PBEsol gives ordered HgSe₀.₈Te₀.₂ (I-4m2) a calculated band gap of 0.00 eV. PBE predicts that antimony substituting for germanium (site 1 of 5) in ordered Sn₀.₅Ge₀.₅ (Cm) (1 in 15) has a density of states within about 0.4 eV of the Fermi level of 0.202 states/eV per atom. MACE-MPA-0 (machine-learned potential) gives neutral ruthenium on the nickel site in RuNiGe₄ (R-3m) (24-atom cell, from the pure elements) a formation energy of 0.27 eV. PBE predicts that GeO₂ (germania) (P6₃22) has a volume of 18.2 Å³/atom. Experimentally, GeO2 (P42/mnm) has a volume of 9.26 Å³/atom (diffraction). LDA gives CsCl-type CoGa a volume of 11.1 Å³/atom. In the lab, it shows a volume of 11.92 Å³/atom (diffraction). PBEsol gives LiOsO₃ (lithium osmate) (R-3c) a volume of 9.7 Å³/atom. MS2 gives a 2D sheet of WSSe (P3m1) (3 layers) (remark: doubtful) an ionization potential of 4.61 eV. PBEsol predicts that the (11-20) ordered In₀.₂Ga₀.₈P surface (R3m) (3.9 Å film) has a calculated band gap of 1.78 eV. HSE06 predicts that the (010) ordered In₀.₈Al₀.₂As₀.₄Sb₀.₆ surface (Cm) (8.9 Å film) has an ionization potential of 5.19 eV. r²SCAN gives the (100) In₃PAsSb surface (Imm2) (4.4 Å film) a calculated smallest direct gap of 1.266 eV. r²SCAN gives the (110) surface of Li2PdAl (F-43m) (4.3 Å film) (remark: doubtful) a density of states within about 0.2 eV of the Fermi level of 0.370 states/eV per atom. PBEsol predicts that the (11-20) surface of Nb2CN (P3m1) (4.9 Å film) has a mean distance to the nearest neighbour of 1.991 Å, a distance between the film's outermost nuclei of 3.453 Å and a shortest distance between two atoms of 1.976 Å.